## CrN [I4/mmm, no. 139], +1.5% [110]/[001] shear strain
GGA-PBE results
remark: doubtful
density of states within about 0.4 eV of the Fermi level: 0.503 states/eV per atom

## orthorhombic KCNS
LAK results
volume: 20.4 Å³/atom
experiment: volume = 20.93 Å³/atom (diffraction)

## VNbO4 [I41md, no. 109], FM
GGA-PBEsol results
volume: 10.8 Å³/atom

## TiCrCN [R3m]
GGA-PBEsol results
remark: not the ground state
volume: 9.0 Å³/atom

## LaZnSbS [P4/nmm, no. 129], -3% biaxial strain parallel to (100)
GGA-PBE results
theoretical band gap: 0.00 eV

## Co2SSb2O [Pm, no. 6], +0.75% biaxial strain parallel to (010)
GGA-PBE results
theoretical band gap: 0.00 eV

## AgVO3 [Fd-3m]
r²SCAN results
shear modulus (Hill average): 49.96 GPa
Young's modulus (Hill average): 136.0 GPa
elastic constant C11: 207.0 GPa
elastic constant C12: 141.8 GPa
elastic constant C44: 66.53 GPa

## zinc-blende ZnSe [F-43m]
GW (G0W0 from LDA) results
theoretical band gap: 2.11 eV
experiment: band gap = 2.67 eV (cubic, 300 K)

## TaNb3Se8 [P2/m, no. 10], uniaxial strain ε = -1.5% along [100]
r²SCAN results
density of states within about 0.4 eV of the Fermi level: 0.615 states/eV per atom
energy relative to the unstrained cell: 1.050 meV/atom
uniaxial stress, positive in tension: -1.080 GPa

## L12 Fe3Pt [Pm-3m], at 12 GPa
RPBE results
volume: 12.7 Å³/atom
experiment: Fe3Pt (Pm-3m) at ambient pressure: volume = 14.49 Å³/atom (diffraction)

## Li2Fe3AsO8 [R-3m, no. 166]
PBE+U results
volume: 10.8 Å³/atom

## Cs2SnBrClI4 [I4mm, no. 107], +1.5% biaxial strain parallel to (001)
GGA-PBEsol results
energy relative to the unstrained cell: 0.851 meV/atom
mean in-plane stress, positive in tension: 0.228 GPa

## KO [P-62m, no. 189]
GGA-PBEsol results
volume: 17.8 Å³/atom
experiment: KO (Cmce): volume = 19.10 Å³/atom (diffraction)

## Ti2Rh5Ni2Al5 [P4mm]
rev-vdW-DF2 results
remark: doubtful: it includes the strain energy of another functional's geometry
formation energy: -0.86 eV/atom

## MgAg [R-3m, no. 166], -1.5% biaxial strain parallel to (0001)
DFT-LDA results
lattice constant a: 2.937 Å
lattice constant c: 13.65 Å
density: 6.455 g/cm³
mean distance to the nearest neighbour: 2.838 Å
shortest distance from Ag to its first shell of neighbours: 2.838 Å
longest distance from Ag to its first shell of neighbours: 2.937 Å
experiment: unstrained MgAg (beta', Pm-3m): density = 6.07 g/cm³ (single crystal, 200 K)

## cubic double perovskite ScPb2TaO6
PBE0 results
theoretical smallest direct gap: 4.848 eV

## MoCrB8 [C2/m, no. 12], uniaxial strain ε = -1.6% along [010]
GGA-PBEsol results
density of states within about 0.2 eV of the Fermi level: 0.090 states/eV per atom
energy relative to the unstrained cell: 3.060 meV/atom
uniaxial stress, positive in tension: -7.519 GPa

## TiSiO4 [Pmma, no. 51], +0.75% biaxial strain parallel to (001)
GGA-PBE results
hole mass (harmonic mean over directions): 1.342 m_e
energy relative to the unstrained cell: 0.614 meV/atom
mean in-plane stress, positive in tension: 0.653 GPa

## GeSb2Te4, sheet
MS2 results
remark: doubtful
ionization potential: 5.07 eV

## SbAlNP [R3m, no. 160]
GGA-PBEsol results
density: 4.904 g/cm³
mean distance to the nearest neighbour: 2.093 Å
lattice constant a: 3.088 Å
lattice constant c: 23.83 Å
mean distance from the Sb site to its first shell of neighbours: 2.198 Å

## Pb4C3Ge [P-4m2, no. 115], at 6 GPa
DFT-LDA results
volume: 18.6 Å³/atom

## RhCo3Ni4Al8 [P4/mmm, no. 123], +2.25% [110]/[001] shear strain
DFT-LDA results
mean distance to the nearest neighbour: 2.421 Å
shortest distance from Rh to its first shell of neighbours: 2.513 Å
longest distance from Rh to its first shell of neighbours: 2.983 Å

## H2CoO2 [P-3m1, no. 164], -1.6% biaxial strain parallel to (0001)
rev-vdW-DF2 results
theoretical band gap: 0.00 eV

## ZrTaSe4, sheet
DFT-LDA results
density of states within about 0.2 eV of the Fermi level: 0.363 states/eV per atom

## Si2CGe [P3m1, no. 156], uniaxial strain ε = +2.25% along [1-100]
CHGNet 0.3.0 (machine-learned potential) results
energy relative to the unstrained cell: 1.552 meV/atom
uniaxial stress, positive in tension: 1.796 GPa

## Mn2Ni4InGa [R-3m, no. 166]
r²SCAN results
magnetic moment: 1.16 μB/atom
experiment: Mn2Ni4InGa (alloy, Fm-3m): saturation moment per atom = 1.034 μB (6 K, SQUID magnetometry)

## GeZr2O6 [Immm, no. 71]
SevenNet-l3i5 (machine-learned potential) results
volume: 10.8 Å³/atom

## RbLaCuO3 [Imm2]
MACE-MPA-0 (machine-learned potential) results
formation energy: -1.94 eV/atom

## Sb4Si3O12 [I-43d, no. 220]
MACE-MPA-0 (machine-learned potential) results
longitudinal speed of sound in a polycrystal: 4.433 km/s
transverse speed of sound in a polycrystal: 2.995 km/s
elastic Debye temperature: 391.4 K

## WMo3S6Se2 [Pm, no. 6], uniaxial strain ε = +1% along [010]
r2SCAN+D3(BJ) results
hole mass (harmonic mean over directions): 0.740 m_e
energy relative to the unstrained cell: 1.115 meV/atom
uniaxial stress, positive in tension: 2.029 GPa

## Cd4As2S [P3m1], -3% biaxial strain in the (0001) plane, other dimensions held
MACE-MPA-0 (machine-learned potential) results
energy relative to the unstrained cell: 16.45 meV/atom
mean in-plane stress, positive in tension: -3.072 GPa

## LaFeSe3 [R3m, no. 160]
GGA-PBE results
formation energy: -0.89 eV/atom